[PET-OMat-S (machine-learned potential)] Ta₂W₃CN₄ (space group P3m1, trigonal): ΔH_f = -0.57 eV per atom
[rVV10] SnHfO₄ (space group Cmmm, orthorhombic): computed energy gap = 2.02 eV
[DFT-PBE] GaInAsSb (space group R3m, rhombohedral): cell volume per atom = 30.3 Å³ per atom
[CHGNet 0.3.0 (machine-learned potential)] MgHfO3 (space group Pm-3m) (remark: without LO-TO splitting): highest Γ-point phonon frequency = 669 cm⁻¹
[DFT (LDA)] perovskite-type Sc₃InB: average DOS within approximately ±0.2 eV of the Fermi level = 1.134 states/eV per atom
[optB88-vdW] PtSSe (space group P6̄m2, hexagonal): computed energy gap = 0.00 eV
[DFT-PBEsol] epsilon-tantalum(III) nitride (space group P6̄2m, hexagonal): cell volume per atom = 11.2 Å³ per atom; vs expt.: volume = 11.34 Å³/atom (diffraction)
[MACE-MPA-0 (machine-learned potential)] CoNi₃Ge₂Si₂ (space group Pm, monoclinic): polycrystalline shear modulus in the Voigt-Reuss-Hill approximation = 71.59 GPa, Young's modulus (Voigt–Reuss–Hill average) = 186.2 GPa, Poisson's ratio (Hill) = 0.300, isotropic aggregate V_P = 5.933 km s⁻¹, transverse wave speed c_T in a polycrystalline solid = 3.171 km s⁻¹, Debye temperature from elastic constants = 451.7 K
[HSE06@PBE] In2O3 (space group R-3): computed direct band gap = 2.501 eV; vs expt.: In2O3 (Ia-3): optical gap = 3.75 eV (undoped)
[PET-MAD-S 1.6 (machine-learned potential)] Pd4InGe (space group P-6m2): ΔH_f = -0.44 eV per atom
[mBJ] rutile ZnF2 (space group P42/mnm), -0.8% uniaxial strain along [100]: directionally averaged hole effective mass (harmonic mean) = 2.748 mₑ
[rev-vdW-DF2] MoSeTe (space group P3̄m1, trigonal), +1.5% biaxial strain in the (0001) plane, other dimensions held: E_strain = 5.150 meV per atom, mean biaxial stress (tension positive) = 2.557 GPa
[GW (G0W0 from PBEsol)] cubic perovskite lanthanum aluminium oxide, -1.5% biaxial strain in the (110) plane: computed direct band gap = 4.885 eV; vs expt.: unstrained LaAlO3 (perovskite, R-3c): band gap = 5.6 eV
[DFT-PBEsol] Ni₂Al₅ (space group I4/mmm, tetragonal), -1.2% uniaxial strain along [110] (remark: doubtful): E_strain = 0.664 meV per atom
[DFT (LDA)] MnFeCo₂ (space group P4mm, tetragonal) (remark: doubtful): average DOS within approximately ±0.2 eV of the Fermi level = 1.555 states/eV per atom, average Fermi velocity = 2.592 10⁵ m/s, spin polarization P close to the Fermi level = -15.54 %, highest spin moment of any atom = 1.333 μB
[vdW-DF-cx] MnSnTa2O8 (space group C2/m), spins ferromagnetic: total magnetic moment per atom = 0.42 μ_B/atom
[PET-OMAD-S+D3(BJ) (machine-learned potential)] ScInN2 (space group R-3m): cell volume per atom = 11.6 Å³ per atom
[DFT (LDA)] CoAl₄ (space group Ccce, orthorhombic), on the lattice of PdAl4: computed energy gap = 0.00 eV
[GFN1-xTB (tight binding)] SnSi₄C₂Ge₃ (space group Cm, monoclinic): softest optical mode frequency at q = 0 (negative if unstable) = 30.68 cm⁻¹
[DFT (LDA)] ordered GeS₀.₂₅Se₀.₇₅ (space group Pm, monoclinic): computed energy gap = 0.70 eV; vs expt.: GeS0.25Se0.75 (alloy, Pnma): band gap = 1.27 eV (nanostructure, diffuse reflectance)
[PET-OMAD-S+D3(BJ) (machine-learned potential)] ordered InSe₀.₂₅S₀.₇₅ (space group P3m1, trigonal) (remark: without LO-TO splitting): highest Γ-point phonon frequency = 295 cm⁻¹
[SevenNet-l3i5+D3(BJ) (machine-learned potential)] nitratine (nitrate of soda) (space group R3̄c, rhombohedral), -0.75% biaxial strain in the (0001) plane: cell volume per atom = 12.4 Å³ per atom; vs expt.: unstrained NaNO3 (R-3c): volume = 12.50 Å³/atom (diffraction)
[HSE06@PBE] KBBF (KBe₂BO₃F₂): computed energy gap = 7.78 eV; vs expt.: optical gap = 8.43 eV (UV absorption edge)
[DFT-PBE] silver chromium diselenide (space group R3m, rhombohedral), +0.5% biaxial strain in the (0001) plane: softest optical mode frequency at q = 0 (negative if unstable) = 41.11 cm⁻¹